First-principles data

Experimentally, AlN (F-43m) has a band gap of 5.34 eV (zincblende).
Q: What does DFT-r2SCAN give for AlN (F-43m)?
A: The band gap at 300 K in r2SCAN is 3.53 eV.

In experiments on Al2Fe3Si3 (P-1), the band gap is 0.18 eV (polycrystal, Arrhenius plot of resistivity).
Task: estimate the DFT-r2SCAN result for Al2Fe3Si3 (P-1).
Answer: band gap at 300 K in r2SCAN 0.29 eV

As measured, Hf3N4 (I-43d) has a band gap of 1.8 eV (at an unstated temperature, by x-ray absorption and emission).
Q: What does DFT-r2SCAN give for cubic Hf3N4?
A: The band gap at 300 K in r2SCAN is 1.26 eV.

Task: estimate the DFT-r2SCAN result for HgBeSe2 (Pna21).
Answer: band gap at 300 K in r2SCAN 1.30 eV

Q: What does DFT-r2SCAN give for PtZnLa2O6 (P2_1/c)?
A: The band gap at 300 K in r2SCAN is 1.63 eV.

Q: What does DFT-r2SCAN give for Mg6SeS5 (C2/m)?
A: The band gap at 300 K in r2SCAN is 2.94 eV.